Formula; Symmetry; Case; lab value; Method; Remark; Result
Nb1 S1 Se1; -; nanosheet; -; DFT-PBEsol; doubtful; work function φ 5.7 eV
SrFePb2S6; I-42m; -; -; DFT-PBEsol; -; "crystal density 4.882 g/cm^3; average nearest-neighbor distance 2.485 Å; length of lattice vector a 6.921 Å; lattice constant c 10.65 Å; mean Fe-site bond distance (CN = 4) 2.437 Å"
orthorhombic Al1 Bi2 Co1 O6; #25; -; -; rev-vdW-DF2; not the ground state; formation enthalpy -1.7 eV atom⁻¹
rhombohedral Br3 K1 Li1; #161; lattice fixed to that of KAgBr3; -; DFT-PBE; -; electronic DOS in a window of about ±0.2 eV centered on the Fermi energy 1.448 states/eV per atom
hexagonal Be1 Si1 Zr1; #194; ε_biax = -2% in the (11-20) plane; -; LDA (VWN); -; theoretical band gap 0.0 eV
rutile WO2; P42/mnm; -1% biaxial strain in the (110) plane; unstrained WO2 (P21/c): volume 11.09 Å³/atom (diffraction); DFT-PBEsol; -; atomic volume 11 Å³/atom
trigonal La1 Se3 Y1; #156; -; -; DFT-PBEsol; -; "single-crystal elastic constant C13 49.60 GPa; single-crystal elastic constant C33 53.86 GPa; single-crystal elastic constant C44 36.16 GPa; νH 0.382; speed of sound (longitudinal, polycrystalline) 3.651 km/s; transverse acoustic velocity vT in polycrystalline form 1.595 km/s"
monoclinic Cd6 S3 Se2 Te1; #8; ε_biax = -0.5% in the (001) plane; -; Stillinger-Weber (force field); -; atomic volume 27 Å³/atom
monoclinic Rh1 Ru1; #10; ε_biax = +0.75% in the (010) plane; -; PET-OMAD-S (machine-learned potential); -; "strain energy 2.858 meV/atom; average in-plane stress (tensile positive) 4.473 GPa"
monoclinic ordered Y3Sc0.5In0.5N4; #12; -2.4% [001] uniaxial strain; -; DFT-PBEsol; -; theoretical band gap 0.4 eV
monoclinic Hg1 Mg5 S1 Se3 Te2; #8; ε_biax = -1.2% in the (100) plane; -; DFT-PBEsol; -; atomic volume 28 Å³/atom
Cu2AlGaO4; P-3m1; -; CuAl0.5Ga0.5O2 (alloy, R-3m): band gap 2.84 eV (optical absorption); PBE0; -; theoretical band gap 3.5 eV